DFT results

We ran DFT-HSE06 on Au4V [C2/m] and found that its V/N is 17.2 Å³/atom.

We ran DFT-HSE06 on Zr2HfN2 [Immm] and found that its V/N is 14.3 Å³/atom.

We ran DFT-r2SCAN on PdBaO3 [P6_3mc] and found that its V/N is 15.1 Å³/atom.

We ran HISS+SOC on PtLiAgSb [F-43m] and found that its V/N is 16.8 Å³/atom.

We ran DFT-PBEsol on Hf2NbTiCr2N6 [C2] and found that its V/N is 10.1 Å³/atom.

We ran DFT-r2SCAN on CuMo [P6_3/mmc] and found that its V/N is 15.1 Å³/atom.

When Ag2BaGeSSe3 [P1] (+1% [100] uniaxial strain) is calculated with DFT-PBEsol, the V/N is 25.2 Å³/atom.

When ZnCd2PbSe4 [Pm] is calculated with DFT-HSE06, the V/N is 29.0 Å³/atom.

We ran DFT-r2SCAN on WY6O12 [R-3] (-3% (11-20) biaxial strain) and found that its V/N is 13.1 Å³/atom. Experiment gives unstrained WY6O12 (R-3) a volume of 13.45 Å³/atom (diffraction).

When LiIrS2 [P3m1] is calculated with DFT-r2SCAN, the V/N is 17.2 Å³/atom.

We ran TM on Rh2HfSc [Fm-3m] and found that its V/N is 16.8 Å³/atom.

We ran MS-PBEl on Fr6S2IBr [P-6m2] and found that its V/N is 60.7 Å³/atom.

When Sn3Si3Ge2 [Cm] is calculated with DFT-r2SCAN, the V/N is 26.1 Å³/atom.

We ran DFT-HSE06 on Ru2LaSiGeN [I4mm] and found that its V/N is 16.5 Å³/atom.

When In2MgSr [Fm-3m] is calculated with r2SCANh, the V/N is 27.5 Å³/atom.

When MoTiSb [I4mm] is calculated with DFT-HSE06, the V/N is 17.1 Å³/atom.

We ran DFT-r2SCAN on RhKTe2 [P-3m1] and found that its V/N is 28.3 Å³/atom.

When Sn3Si6C [Imm2] (pressurized to 1 GPa) is calculated with DFT-PBEsol, the V/N is 21.3 Å³/atom.

When AgNi3Ru2 [P4/mmm] is calculated with DFT-r2SCAN, the V/N is 12.6 Å³/atom.

When AlB2N3 [Imm2] (-1.5% [010] uniaxial strain) is calculated with LAK, the V/N is 7.3 Å³/atom.

When ordered Zn0.5Cd0.5Se [P3m1] (superlattice with a 2 + 2 repeat) is calculated with DFT-PBEsol, the V/N is 25.2 Å³/atom.

We ran SevenNet-0 (machine-learned potential) on Zn2BeHg2MgS6 [Cm] and found that its V/N is 21.7 Å³/atom.

We ran DFT-PBEsol on ScRbO2 [I-42d] and found that its V/N is 18.8 Å³/atom. In the lab, ScRbO2 (P63/mmc) shows a volume of 14.63 Å³/atom (diffraction).

We ran DFT-PBEsol on ordered Ba0.75Ca0.25O [Pm-3m] and found that its V/N is 19.5 Å³/atom.